Calculated properties

At the LAK level, tetragonal Y2InSc2N5 (#107) shows a volume of 13 Å³ per atom.
At the DFT-HSE06 level, MoSi2-type PdZr2 shows a density of states within about 0.2 eV of the Fermi level of 0.526 states/eV per atom and a mean Fermi velocity of 5.610 10⁵ m/s.
According to DFT-PBEsol, hexagonal Al3NiZnIrZr3 (#174) has a volume of 17 Å³ per atom.
According to LDA (VWN), cubic SnAu (#221) has a density of states within about 0.2 eV of the Fermi level of 0.430 states/eV per atom and a mean Fermi velocity of 12.13 10⁵ m/s.
According to DFT-PBEsol, orthorhombic ordered In0.5Al0.5As0.5P0.5 (#59) (remark: doubtful: the cells may differ in a second way, such as a distortion that only some of them made, so their differences needn't come from the stated change) has a density of states within about 0.2 eV of the Fermi level of 0.485 states/eV per atom.
At the revTPSS level, hexagonal AgLi3Te (#176) (remark: doubtful: it includes the strain energy of another functional's geometry) shows an energy of formation of -0.5 eV per atom.
At the DFT-r2SCAN level, tetragonal ZnNi2V (#123) shows a resistivity at 300 K of 13 μΩ cm.
At the DFT-PBEsol level, xenotime-type lutetium phosphate shows an elastic constant C44 of 81.58 GPa, a Poisson's ratio (Hill average) of 0.301, a longitudinal speed of sound in a polycrystal of 6.235 km/s, a transverse speed of sound in a polycrystal of 3.326 km/s and an elastic Debye temperature of 490.8 K. Experimentally, it has a C44 of 84.6 GPa (Brillouin scattering), a Poisson's ratio of 0.31 (Hill average of elastic constants measured by Brillouin scattering), a longitudinal speed of sound of 6.4 km/s (as a Hill average, from the elastic constants), a transverse speed of sound of 3.351 km/s (single crystal, Hill average of earlier measured single-crystal elastic constants) and a Debye temperature of 495 K (as a Hill average, from the elastic constants).